DFT results

PW91 gives cubic double perovskite Sr2CrReO6 (+3% (111) biaxial strain) (remark: doubtful) a net magnetization of 0.10 μB per atom. As measured, Sr2CrReO6 (Fm-3m) has a saturation moment per atom of 0.129 μB (film, magnetometry).
r²SCAN gives LaCr3B4O12 [R32] a net magnetization of 0.45 μB per atom.
LDA gives HfMoO4 [P21/c] a net magnetization of 0.31 μB per atom.
mBJ predicts that cubic Co3O4 (3 GPa) has a net magnetization of 1.11 μB per atom.
PBE+U gives CaCoSi2O6 pyroxene (ferromagnetically ordered) a net magnetization of 0.30 μB per atom.
LDA gives Co2Cu3 [R-3m] (-1.5% (0001) biaxial strain) a net magnetization of 0.54 μB per atom.
LDA gives MnFeNi6 [P4/mmm] (+0.8% (001) biaxial strain) a net magnetization of 1.09 μB per atom.
PBE gives IrCo2 [I4/mcm] a net magnetization of 1.27 μB per atom.